Simulation summary

Crystal & Space group & System & Method & Result & experimental value \\
\hline
molybdenum & - & +1.2% uniaxial deformation along [001] & HSE06 hybrid DFT & N(E) within ~0.2 eV of E$_F$ 0.428 states/eV per atom; ⟨v$_F$⟩ 10.07 10⁵ m/s & - \\
Zn$_4$Se$_3$ & R$\bar{3}$m & - & rev-vdW-DF2 & N(E) within ~0.2 eV of E$_F$ 0.418 states/eV per atom & - \\
In$_2$RhV$_5$ & P$\bar{4}$m2 & - & DFT (PBEsol) & N(E) within ~0.2 eV of E$_F$ 0.766 states/eV per atom & - \\
Rh$_3$Te$_2$ & R32 & - & SCAN & N(E) within ~0.2 eV of E$_F$ 0.570 states/eV per atom & - \\
Ga$_5$Ni$_2$Ba & Immm & - & vdW-DF-cx & N(E) within ~0.2 eV of E$_F$ 0.332 states/eV per atom & - \\
RhAg2Cu2Al5 & Cm & - & MGGAC & N(E) within ~0.2 eV of E$_F$ 0.262 states/eV per atom & - \\
SrCaN4 & C2 & at 2 GPa & optB88-vdW & N(E) within ~0.2 eV of E$_F$ 0.440 states/eV per atom & - \\
SnZnRh$_4$Sc$_2$ & R$\bar{3}$m & - & r2SCAN meta-GGA & N(E) within ~0.2 eV of E$_F$ 0.176 states/eV per atom; polycrystalline shear modulus in the Voigt-Reuss-Hill approximation 82.59 GPa; VRH Young's modulus 213.6 GPa; elastic constant C$_{11}$ 289.4 GPa; elastic constant C$_{12}$ 117.3 GPa; elastic constant C$_{13}$ 110.8 GPa & - \\
NiMnCoFe$_3$ & P4mm & +0.8% (001) biaxial strain & rMS-RPBEl & N(E) within ~0.2 eV of E$_F$ 1.006 states/eV per atom; spin polarization ratio near the Fermi energy -40.17 %; maximum local spin moment 2.914 μ_B & - \\
TaHf$_5$SiC$_3$ & P3m1 & - & HSE06 hybrid DFT & N(E) within ~0.2 eV of E$_F$ 0.297 states/eV per atom & - \\
IrRu$_5$W$_2$ & Amm2 & - & vdW-DF3-opt2 & N(E) within ~0.2 eV of E$_F$ 0.872 states/eV per atom & - \\
MoW$_4$Nb$_5$ & P4/mmm & - & N12 & N(E) within ~0.2 eV of E$_F$ 0.673 states/eV per atom & - \\
Au$_6$TaMg & P4/mmm & +2.4% (100) biaxial strain & DFT (PBEsol) & N(E) within ~0.2 eV of E$_F$ 0.571 states/eV per atom; elastic strain energy 2.737 meV/atom; mean biaxial stress (tension positive) 1.572 GPa & - \\
Au3Cu & Pmmn & -0.8% biaxial strain in the (001) plane & DFT (PBEsol) & N(E) within ~0.2 eV of E$_F$ 0.303 states/eV per atom; elastic strain energy 1.321 meV/atom; mean biaxial stress (tension positive) -1.746 GPa & - \\
Fe$_4$WTa$_5$ & P4/mmm & at a pressure of 3 GPa & DFT (PBEsol) & N(E) within ~0.2 eV of E$_F$ 0.770 states/eV per atom; spin polarization ratio near the Fermi energy 53.28 %; maximum local spin moment 1.049 μ_B & - \\
ZnIrLaCa & Amm2 & uniaxial [001] strain of -2.25%, laterally clamped & HSEsol+SOC & N(E) within ~0.2 eV of E$_F$ 0.523 states/eV per atom; ⟨v$_F$⟩ 4.092 10⁵ m/s; elastic strain energy 3.371 meV/atom; uniaxial stress (tension positive) -2.021 GPa & - \\
Pt$_3$Nb & Pm$\bar{3}$m & +0.75% uniaxial deformation along [001] & HSE06 hybrid DFT & N(E) within ~0.2 eV of E$_F$ 1.091 states/eV per atom; ⟨v$_F$⟩ 3.072 10⁵ m/s & - \\
In3Te2 & R-3m & at 1 GPa & DFT (PBEsol) & N(E) within ~0.2 eV of E$_F$ 0.329 states/eV per atom & - \\
Zr4ZnC2Bi & P-6m2 & - & SOGGA & N(E) within ~0.2 eV of E$_F$ 0.599 states/eV per atom & - \\
Cd$_3$SbBr$_3$ & Pm$\bar{3}$m & -2.4% (111) biaxial strain & HSE06 hybrid DFT & N(E) within ~0.2 eV of E$_F$ 0.080 states/eV per atom & - \\
Ni$_4$Ir$_2$MoW & Amm2 & - & DFT (PBEsol) & N(E) within ~0.2 eV of E$_F$ 0.842 states/eV per atom & - \\
TiCuSiP & P4/nmm & on the lattice of ZrCuSiP & r2SCAN meta-GGA & N(E) within ~0.2 eV of E$_F$ 0.244 states/eV per atom & - \\
Sn$_2$Fe$_3$ & R$\bar{3}$m & +1.5% (0001) biaxial strain & DFT (PBEsol) & N(E) within ~0.2 eV of E$_F$ 0.560 states/eV per atom; spin polarization ratio near the Fermi energy 11.87 %; maximum local spin moment 2.083 μ_B; elastic strain energy 5.794 meV/atom; mean biaxial stress (tension positive) 4.013 GPa & unstrained Sn2Fe3 (R-3m): ordered moment 2.1 μB (single crystal, for Fe, 5 K, saturation magnetization per Fe) \\
CrCu$_2$Li$_2$Te$_4$ & C2/m & - & r2SCAN meta-GGA & N(E) within ~0.2 eV of E$_F$ 0.295 states/eV per atom; spin polarization ratio near the Fermi energy 9.10 %; maximum local spin moment 3.301 μ_B & - \\
Ti3CoPt2Si3 & P3m1 & - & r2SCAN meta-GGA & N(E) within ~0.2 eV of E$_F$ 0.527 states/eV per atom & - \\
MgCu$_3$ & Pm$\bar{3}$m & - & HSE03 & N(E) within ~0.2 eV of E$_F$ 0.255 states/eV per atom & - \\
CoTi$_3$S$_6$ & R$\bar{3}$ & - & vdW-DF3-opt1 & N(E) within ~0.2 eV of E$_F$ 0.516 states/eV per atom & - \\
Pd$_5$Ti$_3$ & P4/mmm & +2.4% uniaxial deformation along [100] & r2SCAN meta-GGA & N(E) within ~0.2 eV of E$_F$ 0.649 states/eV per atom; elastic strain energy 1.488 meV/atom; uniaxial stress (tension positive) 1.089 GPa & - \\
Ti3Ga & I4/mmm & - & r²SCAN-L & N(E) within ~0.2 eV of E$_F$ 0.914 states/eV per atom; ⟨v$_F$⟩ 2.566 10⁵ m/s & - \\
ScTa$_2$Mg$_2$ & I4/mmm & - & N12-SX & N(E) within ~0.2 eV of E$_F$ 0.368 states/eV per atom & - \\
ZnLaGe & P6$_3$/mmc & - & HSE06 hybrid DFT & N(E) within ~0.2 eV of E$_F$ 0.566 states/eV per atom; polycrystalline shear modulus in the Voigt-Reuss-Hill approximation 58.62 GPa; VRH Young's modulus 139.5 GPa; elastic constant C$_{11}$ 170.4 GPa; elastic constant C$_{12}$ 40.77 GPa; elastic constant C$_{13}$ 37.63 GPa & - \\
Ir$_4$Zr$_3$HfCa$_2$ & C222 & - & r2SCAN meta-GGA & N(E) within ~0.2 eV of E$_F$ 0.690 states/eV per atom & - \\